DFT results

compound & space group & theory & K0 [GPa] & experimental value \\
\hline
Cu7Zn2 & P-62m & r²SCAN & 147 & - \\
2H-CuScO2 & P6_3/mmc & r²SCAN & 150 & - \\
ScIrSn2 & Cmcm & r²SCAN & 121 & - \\
Zr2Pt9Al & P4/mmm & r²SCAN & 242 & - \\
Y4Rh9Ge5 & R-3m & r²SCAN & 166 & - \\
CaAuAl & Pnma & r²SCAN & 74 & - \\
Y4IrTe2S & P2/m & r2SCAN+rVV10 & 72 & - \\
CaAl2As2O7 & R32 & r²SCAN & 75 & - \\
ScPdIn2 & Cmcm & r²SCAN & 97 & - \\
Hf6CrBi2 & P-62m & r²SCAN & 107 & - \\
BaMn2Ru4O11 & C2/c & r2SCAN+U & 162 & - \\
KTeF5 & Pbcm & r²SCAN & 16 & - \\
SrHg2 & P6/mmm & r²SCAN & 37 & - \\
Ba6In2N & Fm-3m & r²SCAN & 20 & - \\
GdCuO2 & R-3m & r²SCAN & 123 & - \\
Ti2PdPt3 & Cmmm & r²SCAN & 224 & - \\
Ba3Zn5 & P63/mmc & r²SCAN & 32 & - \\
wurtzite BeS & P63mc & r²SCAN & 97 & BeS (F-43m): bulk modulus = 105 GPa \\
Ag2AuF & P4/mmm & r²SCAN & 115 & - \\
CrNiRhIr & Pmm2 & r²SCAN & 229 & - \\
Na2LiAu3 & P6_3/mmc & r²SCAN & 57 & - \\
AgCu2TeS & P2_1/m & r²SCAN & 48 & - \\
Sr2NiCuSb2 & P-6m2 & r2SCAN+rVV10 & 60 & - \\
Gd2Fe12P7 & Pm & r²SCAN & 123 & - \\